Computed values

Sn2K2O3 (I213) by PET-MAD-S 1.6 (machine-learned potential) → cell volume per atom 20.8 Å3/atom; vs experiment: Sn2K2O3 (R-3m): volume = 21.28 Å³/atom (diffraction)
ordered W0.5Mo0.5Ge0.5Si1.5 (P4mm), +2% (001) biaxial strain by LDA → cell volume per atom 14.0 Å3/atom
NbOSe (Cmmm) by PBE → cell volume per atom 16.8 Å3/atom
Hf2Ru2AsP (P-6), +1% biaxial strain in the (0001) plane by LDA → cell volume per atom 15.1 Å3/atom
silica (SiO2) (I4/mmm), +1.5% (001) biaxial strain by PBE → cell volume per atom 18.4 Å3/atom; vs experiment: unstrained SiO2 (P3221): volume = 12.55 Å³/atom (diffraction)
TaZrBa2O6 (P4/mmm), +2% [100] uniaxial strain by MACE-MPA-0 (machine-learned potential) → cell volume per atom 14.9 Å3/atom
Zn5V4 (I4/mmm) by PBEsol → cell volume per atom 13.4 Å3/atom; vs experiment: volume = 14.22 Å³/atom (diffraction)
ordered Ta0.5Nb0.5N (Imm2) by PBEsol → cell volume per atom 10.7 Å3/atom
ordered Al0.25In0.75P (P-43m) by PET-OMat-S (machine-learned potential) → cell volume per atom 24.9 Å3/atom
Bi2Ca2Sr2O (Imm2) by PBE → cell volume per atom 29.9 Å3/atom
cesium silver antimony iodide (Cs2AgSbI6) (P4/mmm), -0.75% [110] uniaxial strain by PBE → cell volume per atom 45.5 Å3/atom
wurtzite germanium carbide (P63mc), under an applied pressure of 1.5 GPa by PET-OMAD-S (machine-learned potential) → cell volume per atom 11.8 Å3/atom
titanium disulfide (TiS2) (I-42d) by PBEsol → cell volume per atom 24.1 Å3/atom; vs experiment: TiS2 (C2/m): volume = 39.12 Å³/atom (diffraction)
Mo2S3Se (P3m1), -3% biaxial strain in the (0001) plane by PBE+D3(BJ) → cell volume per atom 17.0 Å3/atom
HfZrCu2Si4 (P4mm), +1% biaxial strain in the (001) plane by PBE → cell volume per atom 15.6 Å3/atom
ordered Hf0.25Zr0.5Ti0.25O2 (C222) by PET-OMat-S (machine-learned potential) → cell volume per atom 13.8 Å3/atom
WHfO5 (Pmn21) by PBE → cell volume per atom 14.5 Å3/atom
ordered Hf0.5Zr0.25Ti0.25S2 (P2/m) by r²SCAN+rVV10 → cell volume per atom 21.8 Å3/atom
ordered BaHf0.5Ti0.5O3 (Fm-3m) by LAK → cell volume per atom 13.9 Å3/atom
FeTeSe (Pmn21), -1.5% [010] uniaxial strain by PBEsol → cell volume per atom 18.0 Å3/atom
Au (Im-3m) by PET-OMat-S (machine-learned potential) → cell volume per atom 18.0 Å3/atom; vs experiment: Au (Fm-3m): volume = 16.88 Å³/atom (293 K, diffraction)
ZrWAl6 (C2/m), +2% biaxial strain in the (001) plane by PBEsol → cell volume per atom 16.3 Å3/atom
Ta3Mo3ZnGe (R3), +0.8% uniaxial strain along [0001] by PBE → cell volume per atom 16.3 Å3/atom
HfGeN2 (C2/m) by PET-OMat-S (machine-learned potential) → cell volume per atom 12.9 Å3/atom